{"compound": "Hg4Mg2SeTe5", "space_group": "Cm", "method": "r²SCAN", "remark": "doubtful", "computed smallest direct gap [eV]": 0.361}
{"compound": "pyrochlore Bi2Sn2O7", "space_group": "Fd-3m", "method": "GGA-PBEsol", "volume [Å³/atom]": 14}
{"compound": "In₂Al₃N₅", "space_group": "No. 12", "method": "GGA-PBEsol", "mean electron mass [m_e]": 0.34}
{"compound": "Mo₃WSe₁₂", "space_group": "No. 8", "method": "LC-ωPBE", "computed band gap [eV]": 4.8}
{"compound": "CaPbC₂O₆", "space_group": "No. 148", "method": "LDA", "energy of formation [eV/atom]": -2.1}
{"compound": "Co₃Pt", "space_group": "No. 187", "method": "GGA-PBEsol", "density of states within about 0.2 eV of the Fermi level [states/eV per atom]": 0.924, "mean Fermi velocity [10⁵ m/s]": 3.342, "spin polarisation near the Fermi level [%]": -63.15, "largest spin moment on one atom [μB]": 1.726, "orbital moment of the most magnetic element [μB]": 0.085}
{"compound": "C₄H₅N₃O₂", "space_group": "No. 1", "system": "at 1 GPa", "observed": "C4H5N3O2 (P1) at ambient pressure: volume 9.69 Å³/atom (105 K, diffraction)", "method": "PET-OMat-S+D3(BJ) (machine-learned potential)", "volume [Å³/atom]": 9}
{"compound": "BiPTe", "space_group": "No. 62", "method": "PET-MAD-S 1.6 (machine-learned potential)", "shear modulus (Hill average) [GPa]": 18.33, "Young's modulus (Hill average) [GPa]": 44.24, "Poisson's ratio (Hill average)": 0.207, "longitudinal speed of sound in a polycrystal [km/s]": 2.684, "transverse speed of sound in a polycrystal [km/s]": 1.632, "elastic Debye temperature [K]": 173.6}
{"compound": "ScY6GaN8", "space_group": "P3m1", "system": "on the lattice of ScIn6GaN8", "method": "r²SCAN", "mean electron mass [m_e]": 0.36}
{"compound": "Cs₂NaNF₆", "space_group": "No. 225", "method": "LDA", "mean electron mass [m_e]": 1.40}
{"compound": "AgHg2InSe2S2", "space_group": "P1", "method": "PET-OMat-S (machine-learned potential)", "bulk modulus [GPa]": 46}
{"compound": "MgCdZn₂S₄", "space_group": "No. 160", "method": "HSE", "remark": "doubtful: it includes the strain energy of another functional's geometry", "energy of formation [eV/atom]": -1.0}